Benchmark for CeCuSi (P63/mmc)

### Lattice constant a
| source | value | notes |
|---|---|---|
| DFT (PBEsol) | 4.087 Å | calculated |
| expt. | 4.238 Å | polycrystal, powder X-ray diffraction |
| expt. | 4.219 Å | diffraction |

### Lattice constant c
| source | value | notes |
|---|---|---|
| DFT (PBEsol) | 7.869 Å | calculated |
| expt. | 7.955 Å | diffraction |
| expt. | 7.988 Å | polycrystal, powder X-ray diffraction |

### Volume
| source | value | notes |
|---|---|---|
| HSE06 hybrid DFT | 20.97 Å³/atom | calculated |
| DFT (PBE) | 19.95 Å³/atom | calculated |
| PBEsol+U | 19.07 Å³/atom | calculated |
| r2SCAN meta-GGA | 20.49 Å³/atom | calculated |
| MACE-MPA-0 (machine-learned potential) | 19.87 Å³/atom | calculated |
| DFT (PBEsol) | 19.05 Å³/atom | calculated |
| expt. | 20.44 Å³/atom | diffraction |

### Net moment
| source | value | notes |
|---|---|---|
| LDA+U+SOC | 0.223 μB/atom | calculated |
| DFT-LDA | 0.251 μB/atom | calculated |
| DFT (PBE) | 0.32 μB/atom | calculated |
| optB88-vdW | 0.321 μB/atom | calculated |
| TASK | 0.338 μB/atom | calculated |
| HSE06 hybrid DFT | 0.342 μB/atom | calculated |
| r2SCAN meta-GGA | 0.331 μB/atom | calculated |
| DFT (PBEsol) | 0.297 μB/atom | calculated |
| PBEsol+U | 0.285 μB/atom | calculated |
| AM05+SOC | 0.274 μB/atom | calculated |
| expt. | 0.4 μB | saturation moment per atom, powder, 4.2 K, magnetization to 35 T extrapolated to zero field |